tetragonal Rh$_2$MoO$_6$ (space group P4$_2$/mnm, No. 136) was studied in r²SCAN+U, where its shear modulus equals 101 GPa and its E-modulus equals 269 GPa.
Within r2SCAN meta-GGA, alpha-PbO2-type MgF$_2$ is found to have a shear modulus of 53 GPa and an E-modulus of 136 GPa. In experiments on MgF2 (P42/mnm), the shear modulus is 54.7 GPa (298 K, ultrasonic pulse superposition) and the Young's modulus is 114 GPa (298 K, Irtran 1).
Within r2SCAN meta-GGA, tetragonal PbZr(AsO$_4$)$_2$ (space group I$\bar{4}$, No. 82) is found to have a shear modulus of 40 GPa and an E-modulus of 111 GPa.
Within r²SCAN+rVV10, ZrO2 (space group P21/m) is found to have a shear modulus of 73.8 GPa and an E-modulus of 193 GPa. Experiment gives ZrO2 (monoclinic, P21/c) a shear modulus of 96.3 GPa (polycrystal, 298 K). Experiment gives ZrO2 (phase not stated) a Young's modulus of 190 GPa (298 K).
cubic perovskite PrAlO$_3$ was studied in r2SCAN meta-GGA, where its shear modulus equals 154 GPa and its E-modulus equals 374 GPa.
cubic MgRh$_4$Al$_3$ (space group Im$\bar{3}$m, No. 229) was studied in DFT (PBEsol), where its shear modulus equals 112 GPa and its E-modulus equals 283 GPa.
Within r2SCAN meta-GGA, fct FePt is found to have a shear modulus of 89 GPa and an E-modulus of 234 GPa.
Within r2SCAN meta-GGA, orthorhombic IrGa$_2$ (space group Cmcm, No. 63) is found to have a shear modulus of 83 GPa and an E-modulus of 215 GPa.
Fe4ZnB4 (space group P-4m2) was studied in r2SCAN meta-GGA, where its shear modulus equals 140.7 GPa and its E-modulus equals 344 GPa.
Within r2SCAN meta-GGA, orthorhombic ThBe$_2$B$_6$ (space group Immm, No. 71) is found to have a shear modulus of 155 GPa and an E-modulus of 367 GPa.
YNi4P2 (space group P42/mnm) was studied in r2SCAN meta-GGA, where its shear modulus equals 85 GPa and its E-modulus equals 221 GPa.
cubic Mg$_2$RhPt (space group Fm$\bar{3}$m, No. 225) was studied in DFT (PBEsol), where its shear modulus equals 67 GPa and its E-modulus equals 171 GPa.
NaCl-type LaBi was studied in r²SCAN+rVV10, where its shear modulus equals 31 GPa and its E-modulus equals 78 GPa.
monoclinic Cs$_2$PbGeBr$_6$ (space group P2$_1$/m, No. 11) was studied in r²SCAN+rVV10, where its shear modulus equals 5.6 GPa and its E-modulus equals 14.6 GPa.
tetragonal TiMoO2(PO4)2 (space group P4/n) was studied in r²SCAN+rVV10, where its shear modulus equals 65 GPa and its E-modulus equals 149 GPa.
Within r2SCAN meta-GGA, cubic Ba$_2$ZnTeO$_6$ (space group Fm$\bar{3}$m, No. 225) is found to have a shear modulus of 60 GPa and an E-modulus of 156 GPa.
Within r2SCAN meta-GGA, triclinic Sm$_3$Ga$_5$HfO$_{14}$ (space group P1, No. 1) is found to have a shear modulus of 37 GPa and an E-modulus of 98 GPa.
L12 PdCu$_3$ was studied in r2SCAN meta-GGA, where its shear modulus equals 52 GPa and its E-modulus equals 142 GPa.
cubic HfFe$_4$P$_{12}$ (space group Im$\bar{3}$, No. 204) was studied in r2SCAN meta-GGA, where its shear modulus equals 134 GPa and its E-modulus equals 319 GPa.
Within r2SCAN meta-GGA, tetragonal YbAg$_4$ (space group I4/m, No. 87) is found to have a shear modulus of 22.6 GPa and an E-modulus of 61.7 GPa.
Within r2SCAN meta-GGA, tetragonal MgZn$_{12}$ (space group I4/mmm, No. 139) is found to have a shear modulus of 26 GPa and an E-modulus of 71 GPa.
Within r2SCAN meta-GGA, Li2Ge2O5 (space group Ccc2) is found to have a shear modulus of 38 GPa and an E-modulus of 97 GPa.
Within r²SCAN+rVV10, BaBeAlI7 (space group P1) is found to have a shear modulus of 4.5 GPa and an E-modulus of 11.8 GPa.
Within r2SCAN meta-GGA, YbAg8 (space group I4/mmm) is found to have a shear modulus of 19.4 GPa and an E-modulus of 54.2 GPa.